Simulation summary

S3 Te1 Zn4 [Cm, No. 8], pressure: 6 GPa; Stillinger-Weber (force field); V/N: 21 Å³/atom
As4 I1 K1 O6 [P6/mmm, No. 191], ε_biax = +0.5% in the (0001) plane; PBEsol; V/N: 19 Å³/atom; vs lab value: unstrained As4 I1 K1 O6 (P6/mmm): volume 18.45 Å³/atom (diffraction)